orthorhombic tungsten trioxide (WO$_{3}$) in Pbcn, orthorhombic, -3% (001) biaxial strain
functional: DFT-HSE06
lattice parameter along the a axis: 7.323 Å
unit-cell edge length b: 7.496 Å
unit cell dimension c: 7.798 Å
calculated density: 7.195 g/cm3
average nearest-neighbor distance ⟨d$_{NN}$⟩: 1.783 Å
shortest bond length from W to its first coordination sphere: 1.743 Å
measured: unstrained WO3 (rhombic, Pbcn): density 7.16 g/cm³

stannite copper cadmium germanium selenide in I$\bar{4}$2m, tetragonal, -1.2% axial strain in the [110] direction
functional: DFT-r2SCAN
lattice parameter along the a axis: 5.742 Å
unit cell dimension c: 11.18 Å
calculated density: 5.662 g/cm3
average nearest-neighbor distance ⟨d$_{NN}$⟩: 2.436 Å
shortest bond length from Cu to its first coordination sphere: 2.406 Å
maximum first-shell bond length around copper: 2.409 Å
measured: unstrained Cu2CdGeSe4 (stannite, I-42m): a = 5.749, c = 11.056 Å (300 K), density 5.707 g/cm³ (300 K, X-ray)

monoclinic CuI$_{4}$In in C2/m, monoclinic, pressurized to 2 GPa
functional: r²SCAN+D3(BJ)
lattice parameter along the a axis: 13.27 Å
unit-cell edge length b: 4.069 Å
unit cell dimension c: 6.979 Å
calculated density: 6.143 g/cm3
average nearest-neighbor distance ⟨d$_{NN}$⟩: 2.831 Å
shortest bond length from Cu to its first coordination sphere: 2.825 Å

La3MnAlS7 in P63, spins ferromagnetic
functional: DFT-r2SCAN
lattice parameter along the a axis: 10.22 Å
unit cell dimension c: 6.118 Å
calculated density: 4.335 g/cm3
average nearest-neighbor distance ⟨d$_{NN}$⟩: 2.502 Å
measured: La3MnAlS7 (P63): a = 10.224, c = 6.02 Å

HfTi2Ga4 in Immm, at 4 GPa
functional: DFT-r2SCAN
lattice parameter along the a axis: 3.137 Å
unit-cell edge length b: 4.067 Å
unit cell dimension c: 17.45 Å
calculated density: 8.252 g/cm3
average nearest-neighbor distance ⟨d$_{NN}$⟩: 2.560 Å
shortest bond length from Hf to its first coordination sphere: 2.845 Å

rhombohedral arsenic, +4.5% axial strain in the [11$\bar{2}$0] direction
functional: r²SCAN+D3(BJ)
lattice parameter along the a axis: 3.760 Å
unit cell dimension c: 10.42 Å
calculated density: 5.694 g/cm3
average nearest-neighbor distance ⟨d$_{NN}$⟩: 2.494 Å
shortest bond length from As to its first coordination sphere: 2.494 Å
maximum first-shell bond length around arsenic: 2.552 Å
measured: unstrained As (grey, rhombohedral, R-3m): density 5700 kg/m³, or 5.7 g/cm³; unstrained As (α (A7), R-3m): a = 3.76, c = 10.55 Å (hexagonal axes)

MnPd11 in Immm, +0.8% biaxial strain in the (001) plane
functional: DFT-PBEsol
remark: not the ground state
lattice parameter along the a axis: 3.896 Å
unit-cell edge length b: 7.808 Å
unit cell dimension c: 11.47 Å
calculated density: 11.67 g/cm3
average nearest-neighbor distance ⟨d$_{NN}$⟩: 2.703 Å
shortest bond length from Pd to its first coordination sphere: 2.692 Å

trigonal GeSi$_{11}$ in P31m, trigonal
functional: DFT-r2SCAN
lattice parameter along the a axis: 6.653 Å
unit cell dimension c: 6.355 Å
calculated density: 2.602 g/cm3
average nearest-neighbor distance ⟨d$_{NN}$⟩: 2.353 Å

monoclinic AgH$_{2}$NaS$_{2}$ in Pm, monoclinic
functional: DFT-r2SCAN
lattice parameter along the a axis: 3.916 Å
unit-cell edge length b: 4.484 Å
unit cell dimension c: 6.086 Å
calculated density: 3.070 g/cm3
average nearest-neighbor distance ⟨d$_{NN}$⟩: 1.783 Å
conventional unit-cell parameter β: 94.36 °

triclinic B$_{3}$CsS$_{5}$ in P1, triclinic, +1.5% axial strain in the [100] direction
functional: DFT-HSE06
lattice parameter along the a axis: 5.572 Å
unit-cell edge length b: 6.076 Å
unit cell dimension c: 7.083 Å
calculated density: 2.474 g/cm3
average nearest-neighbor distance ⟨d$_{NN}$⟩: 2.011 Å
shortest bond length from Cs to its first coordination sphere: 3.562 Å

monoclinic arsenic monosulfide (AsS) in C2/c, monoclinic, pressurized to 3 GPa
functional: r²SCAN+D3(BJ)
lattice parameter along the a axis: 9.512 Å
unit-cell edge length b: 8.749 Å
unit cell dimension c: 8.609 Å
calculated density: 4.081 g/cm3
average nearest-neighbor distance ⟨d$_{NN}$⟩: 2.228 Å
measured: AsS (P21/c) at ambient pressure: density 3.55 g/cm³; AsS (C2/c): a = 9.956, b = 9.308, c = 8.869 Å (single crystal, 298 K, single-crystal X-ray diffraction, on the paper's own axes)

orthorhombic CoGeMo in Pnma, orthorhombic, pressurized to 6 GPa
functional: DFT-r2SCAN
lattice parameter along the a axis: 6.053 Å
unit-cell edge length b: 3.679 Å
unit cell dimension c: 6.942 Å
calculated density: 9.775 g/cm3
average nearest-neighbor distance ⟨d$_{NN}$⟩: 2.375 Å
shortest bond length from Mo to its first coordination sphere: 2.548 Å

orthorhombic C$_{6}$H$_{6}$O$_{7}$ in P2$_{1}$2$_{1}$2$_{1}$, orthorhombic
functional: r²SCAN+D3(BJ)
lattice parameter along the a axis: 6.205 Å
unit-cell edge length b: 8.445 Å
unit cell dimension c: 13.30 Å
calculated density: 1.812 g/cm3
average nearest-neighbor distance ⟨d$_{NN}$⟩: 1.128 Å
shortest bond length from O to its first coordination sphere: 0.984 Å
measured: a = 6.266, b = 8.659, c = 13.504 Å (292 K, diffraction, on the paper's own axes)

Cs4Pb4I3Cl9 in Pm, +1% biaxial strain in the (100) plane
functional: DFT-r2SCAN
lattice parameter along the a axis: 9.463 Å
unit-cell edge length b: 4.594 Å
unit cell dimension c: 17.37 Å
calculated density: 4.532 g/cm3
average nearest-neighbor distance ⟨d$_{NN}$⟩: 3.032 Å
shortest bond length from Pb to its first coordination sphere: 2.715 Å

triclinic Ag$_{5}$Al$_{4}$ in P$\bar{1}$, triclinic, -0.75% axial strain in the [001] direction
functional: DFT-r2SCAN
lattice parameter along the a axis: 5.025 Å
unit-cell edge length b: 5.023 Å
unit cell dimension c: 6.900 Å
calculated density: 7.300 g/cm3
average nearest-neighbor distance ⟨d$_{NN}$⟩: 2.725 Å
shortest bond length from Ag to its first coordination sphere: 2.715 Å

orthorhombic AsB$_{3}$P$_{2}$ in Pmm2, orthorhombic, pressurized to 8 GPa
functional: DFT-PBEsol
lattice parameter along the a axis: 3.207 Å
unit-cell edge length b: 9.622 Å
unit cell dimension c: 4.536 Å
calculated density: 4.017 g/cm3
average nearest-neighbor distance ⟨d$_{NN}$⟩: 1.944 Å
shortest bond length from B to its first coordination sphere: 1.920 Å